At the r2SCAN level, LaCo2Ge2 [I4/mmm] shows a cell volume per atom of 17.0 A^3/atom. According to MACE-MPA-0 (machine-learned potential), VRh [Cmcm] has a cell volume per atom of 13.7 A^3/atom. Experiment gives VRh (P4/mmm) a volume of 13.58 Å³/atom (diffraction). According to MACE-MPA-0 (machine-learned potential), CsZn4P2As [P4/mmm, tetragonal] has a cell volume per atom of 23.0 A^3/atom. According to PET-MAD-S 1.6 (machine-learned potential), intermetallic LuZrZnCd [I4/mmm, tetragonal] has a cell volume per atom of 21.3 A^3/atom.